DFT results

* RbBe2F5 in P321: r2SCAN+rVV10 mean atomic volume 13.8 Å³ per atom [observed: RbBe2F5 (P1): volume = 14.31 Å³/atom (diffraction)]
* Ba1 Bi1 F6 Na1 in No. 143: DFT-HSE06 mean atomic volume 15.6 Å³ per atom
* Fe2Se3 in Cmc21: DFT-r2SCAN mean atomic volume 24.5 Å³ per atom
* Ga2 N3 Nb1 Zr4 in No. 160: DFT-PBE mean atomic volume 15.0 Å³ per atom